r2SCAN+rVV10 run on Be2ClF7 (No. 9) finished: formation energy = -2.4 eV per atom
DFT (r2SCAN) run on Re3C(01-12) surface (No. 167) finished: surface energy = 2.8 J/m²
r2SCAN+U run on HgNi3O2(TeO3)2 (No. 166) finished: volume = 13 Å³ per atom
DFT (r2SCAN) run on Li4CuAl4Si3 (No. 215) finished: magnetic moment = 0.0 μB per atom
DFT (r2SCAN) run on Sc2ZnB6 (No. 51) finished: magnetic moment = 0.0 μB per atom
r2SCAN+rVV10 run on AgPb3 (No. 123) finished: bulk modulus = 54 GPa
Boltzmann equation in r2SCAN, with As's mass set to 31 run on AcAs (No. 225), temperature: 300, mass of: As, mass: 31.0 finished: mean lattice thermal conductivity at 300 K by the Boltzmann equation in r2SCAN, with one element's mass changed = 11.81 W/(m K), lattice thermal conductivity in its best direction at 300 K by the Boltzmann equation in r2SCAN, with one element's mass changed = 11.81 W/(m K), lattice thermal conductivity in its worst direction at 300 K by the Boltzmann equation in r2SCAN, with one element's mass changed = 11.81 W/(m K), ratio of the best direction's lattice thermal conductivity to the worst's at 300 K by the Boltzmann equation in r2SCAN, with one element's mass changed = 1.00, mean lattice thermal conductivity with one isotope of each element at 300 K by the Boltzmann equation in r2SCAN, with one element's mass changed = 11.81 W/(m K), mean width of the phonons, as a share of their frequency, at 300 K by the Boltzmann equation in r2SCAN, with one element's mass changed = 1.80 %
r2SCAN+rVV10 run on MgHf4S8 (No. 216) finished: bulk modulus = 67 GPa
phonons alone in r2SCAN, at 300 K run on tetragonal molybdenum digermanide, spin-orbit: if heavy finished: phonon-limited resistivity at 300 K in r2SCAN, with any correction for spin-orbit coupling = 27.12 μΩ cm, mean free path of electrons at 300 K in r2SCAN, with any correction for spin-orbit coupling = 22.6 nm
DFT (r2SCAN) run on magnesium molybdate (No. 216) finished: formation energy = -2.4 eV per atom; vs lab value: MgMoO4 (C2/m): formation enthalpy -329.9 kcal/mol (298 K)
DFT (r2SCAN) run on indium tantalate (No. 109) finished: volume = 12 Å³ per atom; vs lab value: InTaO4 (P2/c): volume 11.98 Å³/atom (diffraction)
r2SCAN+rVV10 run on Cs2AgVSe4 (No. 72) finished: density = 4.84 g/cm³, energy above competing phases = 38 meV/atom, cohesive energy = 3.57 eV/atom
r2SCAN+rVV10 with independent particles and HSE06's gap, at 589 nm run on Dy9H11S8 (No. 166) (remark: 4f levels left out) finished: birefringence at 589 nm, if that lies below the direct gap = 0.149, refractive index at 589 nm, if that lies below the direct gap = 2.74
r2SCAN with independent particles and G0W0's gap, where absorption reaches 1 per μm run on LiLuMg18Se16S4 (No. 123) (remark: 0.67 eV above the gap) finished: photon energy at which absorption reaches 1 per μm = 4.35 eV
DFT (r2SCAN) run on Ag2TaNbO6 (R3), (10-11) surface finished: surface energy = 1.1 J/m²
DFT (r2SCAN) run on ScZrN2 (R-3m) finished: density = 5.82 g/cm³, energy above competing phases = 11 meV/atom, cohesive energy = 6.92 eV/atom, states at Fermi level = 0.24 per eV per atom